a (010)-oriented Hf3CoPd2Ge3 surface in Amm2, No. 38 (5.9 Å film) was studied in DFT (LDA), where its DOS within ~0.2 eV of EF equals 0.755 states/eV per atom.
A sheet of MoSeTe in P63mc (1 layer) was studied in PBE+D3(BJ), where its calculated smallest valence-to-conduction band gap at the same k-point equals 1.390 eV.
TaNbN2 in Cmc2_1, No. 36 was studied in PET-OMat-S (machine-learned potential), where its lowest zone-center optical phonon frequency (negative if imaginary) equals 176.0 1/cm.
Zn4TeS3 in P-43m, No. 215 was studied in DFT-PBE, where its a-axis length equals 5.630 angstrom.
CoNiSi4 in C2/m was studied in DFT-PBEsol, where its a-axis length equals 12.51 angstrom, its unit-cell edge length b equals 3.770 angstrom, its cell length c equals 6.535 angstrom, its density ρ equals 5.035 g/cm3, its average nearest-neighbor distance equals 2.293 angstrom and its conventional unit-cell parameter β equals 100.1 °.
The (10-10) surface of MgCd2O3 in P-3m1 (8.4 Å film) was studied in PET-OMat-S (machine-learned potential), where its E_surf equals 1.6 J m⁻².
The neutral H interstitial (H_i) in Y2O3 in R-3c, No. 167 (30-atom cell, Y-rich) was studied in r²SCAN+D3(BJ) (remark: doubtful: it includes the strain energy of another functional's geometry), where its formation energy equals 2.3 eV.
Within PBE+D3(BJ), a 2D slab of WSSe in R3m, No. 160 (3 layers) (remark: doubtful) is found to have an EA of 3.3 eV.
a (0001)-oriented omega-phase Ti surface (10.3 Å film) was studied in DFT-PBEsol, where its calculated VBM–CBM gap equals 0.0 eV. Measurements on bulk Ti (P63/mmc) find a band gap of 0 eV (a metal, no gap).
Within DFT-PBEsol, a neutral B vacancy (next to 4 N) in AlB2N2P in Imm2 (30-atom cell) is found to have an average outward displacement of the defect's nearest neighbors of 0.388 angstrom and a greatest distance moved by any host atom of 0.443 angstrom.
Within DFT-PBE, the (110) surface of MnCoPd2 in Pmmm (4.4 Å film) is found to have an electron work function of 4.7 eV.
a (001)-oriented IrGe surface in Pnma, No. 62 (6.3 Å film) was studied in r²SCAN+rVV10 (remark: doubtful: the average over energy may be far from the value at the Fermi level itself, and can even change the other way), where its DOS within ~0.2 eV of EF equals 0.425 states/eV per atom.